1. Ti5Ru6As (titanium ruthenium arsenide) (space group Immm), (001) slab, 6.4 Å thick film: r²SCAN nearest-neighbor distance averaged over all atoms 2.568 Å, film thickness (nucleus to nucleus) 4.409 Å, closest atom–atom distance 2.521 Å
2. Sc6In2O (scandium indium oxide) (space group Fm-3m), neutral point defect V_Sc, 36-atom supercell, referenced to the pure elements: LDA (remark: doubtful: it includes the strain energy of another functional's geometry) ΔEf 1.76 eV
3. antifluorite dimagnesium germanide (space group Fm-3m), point defect Cl_Ge, substitution level 1/16: optB88-vdW calculated widest DOS gap near the Fermi level EF 0.487 eV, calculated HOMO-LUMO gap 0.000 eV [experiment: undoped Mg2Ge (antifluorite, Fm-3m): band gap 0.54 eV (298 K, indirect)]
4. TiW2 intermetallic (space group I4/mmm), (101) slab, 11.9 Å thick film: PBEsol calculated band-gap energy 0.00 eV
5. MgPt6Al (space group P4/mmm), neutral Pt vacancy (next to 4 Al and 8 Pt), 32-atom cell: HSE06 near-Fermi-level density of states (DOS, window half-width ≈ 0.4 eV) 0.551 states/eV per atom
6. Fe3Co4, (001) film, about 10 Å thick ({100} on the underlying cubic axes): PBEsol+DMFT maximum long-time d-shell magnetic moment in the paramagnetic phase 2.266 Bohr magnetons, maximum equal-time d-shell moment 2.586 Bohr magnetons
7. HfZr2S5Te (space group P1): rev-vdW-DF2 calculated band-gap energy 0.53 eV
8. OsTlO3 (osmium thallium oxide) (space group R-3), neutral point defect V_O, 40-atom supercell, referenced to the pure elements: rMS-RPBEl (remark: doubtful: it includes the strain energy of another functional's geometry) ΔEf 2.51 eV
9. cubic tripotassium bismuthide (space group Fm-3m), point defect Si_Bi, substitution level 1/8: r2SCAN+D4 net μ_spin per cell 1 Bohr magnetons, largest on-site spin moment 0.601 Bohr magnetons
10. Ti5TaCo6 intermetallic, (010) film, ~12 Å thick ({110} of the parent cubic lattice), outermost Co replaced by Ir: r²SCAN magnetic moment 0.33 μ_B/atom
11. GaAlNAs (space group Cm), Pb substituting for Ga (next to 3 N), 1 in 9: r²SCAN near-Fermi-level density of states (DOS, window half-width ≈ 0.4 eV) 0.110 states/eV per atom
12. calcium silicofluoride (space group Fm-3m), neutral point defect V_Si, supercell of 32 atoms: HSE06 (remark: doubtful: the run may have ended in a false, metastable or unconverged electronic or spin state) calculated widest DOS gap near the Fermi level EF 6.031 eV, calculated HOMO-LUMO gap 1.174 eV
13. CaO (space group P63/mmc), N substituting for O, 1 in 16: HSE06 (remark: doubtful: the cell isn't fully relaxed) calculated widest DOS gap near the Fermi level EF 2.367 eV, calculated HOMO-LUMO gap 2.367 eV, net μ_spin per cell 1 Bohr magnetons, largest on-site spin moment 0.805 Bohr magnetons [experiment: undoped CaO (Fm-3m): band gap 7.0 eV]
14. Sr2CuO2ClBr (space group I4mm), point defect La_Sr (site 1 of 2), substitution level 1/10: r²SCAN (remark: doubtful) ΔE_sub -1.66 eV
15. Nb2Cu intermetallic (space group I4/mcm), (101) slab, 13.3 Å thick film: HSE06 calculated band-gap energy 0.00 eV
16. MgMn2Cl6 (magnesium manganese chloride) (space group C2/m): rVV10 (remark: not the ground state) average volume per atom 22.7 Å³ per atom
17. gamma-trititanium pentaoxide, point defect Pt_Ti (site 2 of 2), substitution level 1/12: r²SCAN near-Fermi-level density of states (DOS, window half-width ≈ 0.4 eV) 0.474 states/eV per atom
18. V12MnAl3 (space group Pmmm): LDA near-Fermi-level density of states (DOS, window half-width ≈ 0.4 eV) 1.171 states/eV per atom
19. Cd4ZnSeTe4 (space group Cm), (010) surface, 8.9 Å film: MS0 ionisation energy 5.49 eV
20. lanthanum orthovanadate (space group P21/c), point defect Cd_V, substitution level 1/4: HSE06 ΔE_sub 11.90 eV
21. NiAs-type scandium monotelluride, (11-20) slab, 14.1 Å thick film: r²SCAN nearest-neighbor distance averaged over all atoms 2.895 Å, film thickness (nucleus to nucleus) 12.88 Å, closest atom–atom distance 2.813 Å
22. ScNi2B (scandium nickel boride) (space group P3212), point defect Fe_Ni, substitution level 1/18: r2SCAN+rVV10 ΔE_sub 1.26 eV
23. Mg2NiSi (magnesium nickel silicide) (space group P63/mmc), (11-20) slab, 8.2 Å thick film: r²SCAN vacuum work function 4.10 eV
24. ZrTi4VN6 (zirconium titanium vanadium nitride) (space group P1), neutral vanadium antisite on the titanium site (site 2 of 4), supercell of 36 atoms: vdW-DF-cx near-Fermi-level density of states (DOS, window half-width ≈ 0.4 eV) 0.429 states/eV per atom
25. 4H-tin(IV) sulfide, point defect Te_S (site 2 of 2), substitution level 1/16: DD-PBE0 calculated widest DOS gap near the Fermi level EF 1.434 eV, calculated HOMO-LUMO gap 1.434 eV [experiment: undoped SnS2 (4-layer polytype, P63mc): band gap 2.22 eV (optical absorption)]
26. WNiAl intermetallic (space group Cmmm), (010) slab, 14.7 Å thick film: HISS+SOC calculated band-gap energy 0.00 eV
27. Tl2Se5 (thallium selenide), (010) film, ~12 Å thick: HISS+SOC ionisation energy 5.12 eV
28. Ti3WO8 (titanium tungsten oxide) (space group P2): r²SCAN heat of formation -2.99 eV/atom
29. AgAu3Sn2S4Te2 (space group P1): PBEsol heat of formation -0.09 eV/atom
30. CdHg4As2I4 (space group P21), neutral point defect V_Hg (site 4 of 4), 44-atom supercell, referenced to the pure elements: r²SCAN (remark: doubtful: it includes the strain energy of another functional's geometry) ΔEf 2.41 eV
31. Ni3Si4 (nickel silicide) (space group R-3m): MACE-MPA-0 (machine-learned potential) heat of formation -0.39 eV/atom
32. Ta3W2Mo3 intermetallic (space group R-3m), neutral point defect W_Mo, supercell of 32 atoms: r²SCAN average outward breathing displacement of the defect's nearest neighbours 0.004 Å, maximum host-atom displacement Δr_max 0.007 Å